Calculated properties

TaNb<sub>2</sub>WO<sub>8</sub> (P-1, #2) | PET-OMAD-S (machine-learned potential) (remark: doubtful: the cell and its end members may not have kept one structure) | enthalpy of mixing ΔH<sub>mix</sub> from the C2/m end members Nb<sub>3</sub>WO<sub>8</sub> and Ta<sub>3</sub>WO<sub>8</sub>: -2.158 meV atom⁻¹
D022 TaAl<sub>3</sub>, (100) surface, 15.3 Å thick film | RPBE | computed band gap E<sub>g</sub>: 0.00 eV [experimental value: bulk TaAl3 (I4/mmm): band gap = 0 eV (metallic, no gap)]
Sb<sub>2</sub>SeTe<sub>2</sub> (R-3m, #166) | HSEsol | computed band gap E<sub>g</sub>: 0.37 eV [experimental value: Sb2SeTe2 (alloy, R-3m): band gap = 0.38 eV (4.2 K, infrared transmission)]
AgCu<sub>2</sub>Sn (P2<sub>1</sub>/m, #11) | MACE-MPA-0 (machine-learned potential) | V/N: 16.1 Å3/atom
HfTa<sub>2</sub>C<sub>3</sub> (P-3m1, #164), (10-10) surface, 5.5 Å thick film | WC | vacuum work function: 4.33 eV
NiO (Fm-3m, #225), (110) surface, 7.2 Å thick film | rev-vdW-DF2 (remark: doubtful: it includes the strain energy of another functional's geometry) | surface energy: 1.09 J/m²
MgZn2S2Se (P3m1), (11-20) surface, 7.8 Å film | PBEsol | surface energy: 0.49 J/m²
ordered PtS<sub>0.75</sub>Se<sub>1.25</sub> (P3m1, #156), Sb<sub>Pt</sub> (site 4 of 4), 1/12 substitution | r²SCAN+rVV10 | density of states within about 0.4 eV of the Fermi energy: 0.190 states/eV per atom
GeAs3 (Im-3m) | r2SCAN (remark: doubtful: it includes the strain energy of another functional's geometry) | E<sub>f</sub>: 0.15 eV/atom
Tl (P6<sub>3</sub>/mmc, #194), (11-20) surface, 10.3 Å thick film | revPBE+SOC (remark: doubtful) | density of states within about 0.2 eV of the Fermi energy: 0.539 states/eV per atom
2H-SnS<sub>2</sub>, 2D sheet, 4 layers thick | HSE03 | computed direct gap E<sub>g</sub>,dir: 2.325 eV [experimental value: bulk SnS2 (CdI2 type (C6), P-3m1): smallest direct gap = 2.88 eV (direct transition, optical absorption)]
TiMoCoAu (P4mm, #99), (110) surface, 9.0 Å thick film | PBE | vacuum work function: 4.53 eV